[r2SCAN+rVV10] KCd₂Zn₂Sb₃ [P6₃/mmc]: cell volume per atom = 28.9 Å^3/atom
[r2SCAN] anti-K2NiF4-type Ca₄Bi₂O: ΔEf = -1.73 eV per atom
[PBE] RhBe₃ [P6₃/mmc]: magnetization M = 0.00 Bohr magnetons per atom
[PBE] lutetium orthoarsenate (LuAsO₄) [I4₁/amd]: density = 6.67 g/cm^3, energy above the lowest-energy combination of other phases = -158 meV atom⁻¹, cohesive energy (E_coh) = 5.59 eV per atom
[the learned potential PET-MAD, at its own relaxed structure and not DFT's] LaTa₂C₃ [P3̄m1]: MLIP-relaxed volume = 13.24 Å^3/atom, formation energy from a machine learning potential at its own optimized geometries = -0.430 eV per atom, MLIP energy above competing phases (MLIP-relaxed structures) = 133 meV atom⁻¹
[r2SCAN] Rb2LiCuO2 [I4/mmm]: ΔEf = -1.23 eV per atom
[r2SCAN+rVV10] La₂Ni₂Se [R3̄m]: cell volume per atom = 22.9 Å^3/atom
[PBEsol+Gutzwiller with U = 8.5 eV] CaLaNi₁₀ [P6/mmm], u: 8.5: Gutzwiller mass enhancement m*/m = 1.27, Sommerfeld coefficient γ per formula unit in the Gutzwiller approximation = 50.5 mJ/(mol K²), √⟨m_z²⟩ on the most magnetic site (DFT+Gutzwiller) = 1.14 μB
[r2SCAN] KB₂F₇ [Pca2₁]: magnetization M = 0.00 Bohr magnetons per atom
[r2SCAN+rVV10] post-aragonite barium carbonate: ΔEf = -2.47 eV per atom; vs experiment: BaCO3 (witherite, Pnma): formation enthalpy -1219 kJ/mol (298 K)
[r2SCAN] Mn₃GeH [Pm3̄m]: cell volume per atom = 11.4 Å^3/atom
[r2SCAN] Pb2Hg4CdF10 [I4/mmm]: density = 8.83 g/cm^3, energy above the lowest-energy combination of other phases = 28 meV atom⁻¹, cohesive energy (E_coh) = 2.97 eV per atom
[r2SCAN+rVV10] KSc₂InS₄ [R3̄m]: density = 3.43 g/cm^3, cohesive energy (E_coh) = 4.82 eV per atom
[r2SCAN] Na2TiO2S [C2/c]: magnetization M = 0.00 Bohr magnetons per atom
[optB86b-vdW] Na₄PdS₃ [Immm]: theoretical band-gap energy = 0.08 eV
[PBE] lithium metatitanate (Li₂TiO₃) [Cmc2₁]: cell volume per atom = 11.4 Å^3/atom; vs experiment: Li2TiO3 (C2/c): volume 8.86 Å³/atom (diffraction)
[r2SCAN+U] Mo2O3(PO4)2 [P-1]: cell volume per atom = 12.8 Å^3/atom; vs experiment: Mo2O3(PO4)2 (Pnma): volume 13.79 Å³/atom (diffraction)
[r2SCAN] Ca₂YN₂ [Pmmn]: ΔEf = -1.28 eV per atom
[r2SCAN] SrNi₂As₂ [P4/nmm]: modulus of rigidity (G) = 47 GPa, Young's modulus of elasticity = 122 GPa
[r2SCAN] CuAu-ordered InAlAs2 [P-4m2]: magnetization M = 0.00 Bohr magnetons per atom
[r2SCAN+rVV10] AgNiCl₄ [P1̄]: ΔEf = -0.82 eV per atom
[r2SCAN+U] NaCoZr₂F₁₁ [C2/m]: density = 3.67 g/cm^3, energy above the lowest-energy combination of other phases = 6 meV atom⁻¹
[r2SCAN+rVV10] CsReF4 [I4/mcm]: ΔEf = -2.28 eV per atom
[r2SCAN] VCrReMn [P4/nmm], nonmagnetic calculation: cell volume per atom = 12.4 Å^3/atom
[r2SCAN] T′-La2PdO4 [I4/mmm]: magnetization M = 0.00 Bohr magnetons per atom
[HSE06] dicopper tin trisulfide (Cu₂SnS₃) [Imm2]: theoretical band-gap energy = 0.51 eV
[DD-r2SCANH with spin-orbit coupling] Lu₂CdSnO₆ [R3]: minimum direct energy gap less the fundamental gap with the dielectric-dependent hybrid DD-r²SCANH = 0.04 eV
[r2SCAN+U] potassium monoferrite (KFeO₂) [R32]: cell volume per atom = 16.2 Å^3/atom; vs experiment: KFeO2 (Pbca): volume 15.55 Å³/atom (diffraction)
[r2SCAN] CaHgSb2 [P4/nmm]: density = 7.37 g/cm^3, energy above the lowest-energy combination of other phases = 72 meV atom⁻¹, cohesive energy (E_coh) = 2.40 eV per atom, total DOS at the Fermi energy = 0.20 per eV per atom
[r2SCAN] MnFe₂CoB₄ [Imm2]: magnetization M = 0.00 Bohr magnetons per atom
[HSE06] LiGeBO4 [I-4]: theoretical smallest direct gap = 6.99 eV
[PBE] Cs₃Ag₂Cd₃F₁₂ [P1]: density = 5.20 g/cm^3, energy above the lowest-energy combination of other phases = 46 meV atom⁻¹, cohesive energy (E_coh) = 3.23 eV per atom